First-principles data

When LaIrGe (I41md) is calculated with vdW-DF-cx (remark: doubtful: it includes the strain energy of another functional's geometry), the formation enthalpy is -0.77 eV/atom.
We ran PET-MAD-S 1.6+D3(BJ) (machine-learned potential) on LiGaS₂ (lithium gallium sulfide) (P-4m2) and found that its B0 is 52 GPa.
When Sn2PtWS3Se5 (Pm) is calculated with optPBE-vdW, the near-Fermi-level density of states (DOS, window half-width ≈ 0.4 eV) is 0.326 states/eV per atom.
We ran GGA-PBEsol on O3-LiCoO₂ (uniaxial strain ∥ [1-100]: +3.6%) and found that its energy difference ΔE with respect to the unstrained lattice is 9.814 meV/atom and its uniaxial stress σ (positive in tension) is 10.99 GPa.
When the Ti-Pt-Ni-Ga compound Ti₃Pt₂NiGa₃ (P-62m) is calculated with HSEsol+SOC, the calculated bandgap energy is 0.00 eV.
When TeSe₂ (Fdd2) is calculated with HSE, the calculated bandgap energy is 0.54 eV.
When RbAgF2 (R-3m) is calculated with HSE, the calculated bandgap energy is 4.21 eV.
We ran GGA-PBEsol on the Ca-Pt compound Ca₄Pt (P2/m) and found that its volume per atom is 35.3 Å³ per atom.
When Sb4Si3GeS4 (I-42m) is calculated with r2SCAN+rVV10, the volume per atom is 20.8 Å³ per atom.
We ran r²SCAN on Pd4CuAl3 (P4/mmm) and found that its phonon-induced electrical resistivity parallel to the basal plane at 300 K is 7.392 μΩ·cm, its phonon resistivity ρph parallel to c at T = 300 K is 8.299 μΩ·cm, its electron-phonon coupling strength λ is 0.330 and its electronic mean free path at T = 300 K is 15.76 nm.
We ran r²SCAN on CsRbLi₂I₄ (cesium rubidium lithium iodide) (Imm2) (remark: doubtful) and found that its hole conductivity effective mass (directional harmonic mean) is 0.993 m_e.
We ran WC on TiRu3Al2 (Cmmm) and found that its near-Fermi-level density of states (DOS, window half-width ≈ 0.2 eV) is 0.744 states/eV per atom.
When KAuSe₂ (potassium gold selenide) (P4/mbm) (-3% (100) biaxial strain, out-of-plane dimension fixed) is calculated with HISS, the calculated bandgap energy is 2.08 eV.
We ran HSE on BaSr₂ZnSi₂O₈ (P-3m1) (-0.75% biaxial strain parallel to (11-20)) and found that its calculated bandgap energy is 6.38 eV.
When AlBP2 (P3m1) (on the lattice of GaBP2) is calculated with HSE, the calculated bandgap energy is 1.19 eV.
When Cs₂NaCdF₆ (cesium sodium cadmium fluoride) (Fm-3m) (under 4 GPa) is calculated with HSE (remark: doubtful: the average over energy may be far from the value at the Fermi level itself, and can even change the other way), the near-Fermi-level density of states (DOS, window half-width ≈ 0.2 eV) is 0.794 states/eV per atom.
We ran PET-OMat-S (machine-learned potential) on ZnHgSnGeP4 (I-4) and found that its B0 is 63 GPa.
When Ba₂CuN₂ (barium copper nitride) (I4/mmm) (in the unit cell of Ca₂CuN₂) is calculated with HSE, the near-Fermi-level density of states (DOS, window half-width ≈ 0.2 eV) is 0.265 states/eV per atom.
We ran r²SCAN on SnHfO₃ (tin hafnium oxide) (R3m) and found that its minimum optical phonon frequency ω_min at the Γ point (imaginary modes negative) is 133.2 cm-1, its direction-averaged lattice contribution to the thermal conductivity at 300 K is 6.500 W m⁻¹ K⁻¹, its in-plane (⊥ c) lattice thermal conductivity at 300 K is 7.167 W m⁻¹ K⁻¹, its phonon thermal conductivity along the c-axis at 300 K is 5.165 W m⁻¹ K⁻¹ and its directionally averaged lattice thermal conductivity at 300 K without isotope scattering is 6.563 W m⁻¹ K⁻¹.
We ran r²SCAN on half-Heusler TaIrGe (+2% (110) biaxial strain, out-of-plane dimension fixed) (remark: without LO-TO splitting) and found that its highest optical phonon frequency at Γ is 197 cm-1.
We ran r²SCAN on Fe₆ZnSi (iron zinc silicide) (P4/mmm) and found that its lattice constant a is 4.184 Å, its c-axis lattice parameter is 5.345 Å, its mass per unit volume is 7.605 g/cm3 and its average nearest-neighbor distance is 2.473 Å.
We ran rev-vdW-DF2 on TiGaTa₂C₄ (titanium gallium tantalum carbide) (P2/m) and found that its volume per atom is 10.8 Å³ per atom.
We ran DD-r2SCANH on ZrSiO₄ (I-4) (in the unit cell of TiSiO₄) and found that its calculated bandgap energy is 9.00 eV. Measurements on unstrained ZrSiO4 (I41/amd) find a band gap of 7.1 eV (estimate from synchrotron-excited luminescence spectra).
We ran SevenNet-l3i5 (machine-learned potential) on the Au-Ag compound Au₂Ag₃ (R-3m) and found that its B0 is 114 GPa.